According to WC, the Si_Ge defect in thortveitite-type scandium pyrogermanate (1/6 substitution) has a calculated width of the largest electronic gap close to EF of 4.394 eV and a calculated ε(lowest unoccupied) − ε(highest occupied) of 4.394 eV.
At the HSE level, the Ga_Hg defect in CdHgZn2Te4 (#115) (1/4 substitution) shows a calculated width of the largest electronic gap close to EF of 1.097 eV and a calculated ε(lowest unoccupied) − ε(highest occupied) of 0.000 eV.
According to HSE, the neutral H_i defect in RbNaIrF6 (#149) (supercell size: 27 atoms) has a calculated width of the largest electronic gap close to EF of 2.556 eV, a calculated ε(lowest unoccupied) − ε(highest occupied) of 0.078 eV, a total spin magnetic moment of the cell of 2 μ_B and a maximum site-projected spin moment of 0.635 μ_B.
According to HSE, the neutral Rb_i defect in RbEuAsS3 (#14) (supercell size: 24 atoms) has a calculated width of the largest electronic gap close to EF of 1.173 eV, a calculated ε(lowest unoccupied) − ε(highest occupied) of 0.610 eV, a total spin magnetic moment of the cell of 27 μ_B and a maximum site-projected spin moment of 6.893 μ_B. As measured, undoped RbEuAsS3 (P21/c) has a band gap of 2.0 eV.